When tetragonal O5 Tl4 W1 in #85 is calculated with r2SCAN meta-GGA, the volume is 18 Å³/atom. When tetragonal Al1 Pt1 Si1 in #129 is calculated with r2SCAN meta-GGA, the volume is 16 Å³/atom. We ran r2SCAN+rVV10 on tetragonal Ba1 La5 Te8 in #82 and found that its volume is 33 Å³/atom. We ran r2SCAN meta-GGA on Hf2ZrC2F2 in R-3m and found that its volume is 13 Å³/atom. When tetragonal B2 C2 Tb1 in #127 is calculated with r2SCAN meta-GGA, the volume is 10 Å³/atom. In experiments on it, the volume is 10.29 Å³/atom (diffraction). When monoclinic Gd20 O37 in #12 is calculated with r2SCAN+rVV10, the volume is 13 Å³/atom. We ran r2SCAN meta-GGA on rhombohedral Ag14 Ca2 Pd3 in #166 and found that its volume is 19 Å³/atom. When cubic Sn1 Te1 in #198 is calculated with r2SCAN+rVV10, the volume is 33 Å³/atom. As measured, Sn1 Te1 (Fm-3m) has a volume of 31.55 Å³/atom (diffraction). When rhombohedral Ba3 Se1 Si4 in #161 is calculated with r2SCAN meta-GGA, the volume is 32 Å³/atom. We ran r2SCAN meta-GGA on La3CuON2 in P4/mmm and found that its volume is 17 Å³/atom. We ran HSE06 hybrid DFT on rhombohedral Ca7 Ge1 La16 O48 Sn8 in #146 and found that its volume is 14 Å³/atom. When trigonal In2 N3 Sc2 Zr2 in #164 is calculated with r2SCAN meta-GGA, the volume is 15 Å³/atom. When monoclinic Se5 Ta2 in #11 is calculated with r2SCAN+rVV10, the volume is 22 Å³/atom. When tetragonal Cu1 Pd1 Ta8 in #83 (treated as non-magnetic) is calculated with r2SCAN+rVV10, the volume is 17 Å³/atom. When hexagonal In1 S1 in #187 is calculated with rev-vdW-DF2, the volume is 27 Å³/atom. In experiments on In1 S1 (Pnnm), the volume is 23.29 Å³/atom (diffraction). We ran r2SCAN meta-GGA on monoclinic Ir2 Mo1 Os1 in #10 and found that its volume is 14 Å³/atom. We ran r2SCAN meta-GGA on monoclinic Al2 Ga2 Ti1 in #12 (treated as non-magnetic) and found that its volume is 16 Å³/atom. We ran r2SCAN meta-GGA on monoclinic Ba2TiO4 and found that its volume is 18 Å³/atom. When Ba2TiO4 (P21/c) is measured, the volume is 17.65 Å³/atom (diffraction). When TiSi5N8 in P-6 is calculated with r2SCAN meta-GGA, the volume is 11 Å³/atom. When RaNiO3 in P63/mmc is calculated with r2SCAN+U, the volume is 14 Å³/atom. When trigonal Ir1 N1 Na2 in #152 is calculated with r2SCAN meta-GGA, the volume is 18 Å³/atom. We ran r2SCAN meta-GGA on orthorhombic Cu2 Mo3 Ni2 O12 in #62 and found that its volume is 12 Å³/atom. When trigonal C2 Si2 Zr3 in #164 is calculated with GGA-PBEsol, the volume is 15 Å³/atom. When triclinic Al16 Ga8 In7 Ir1 O48 in #1 is calculated with r2SCAN meta-GGA, the volume is 11 Å³/atom.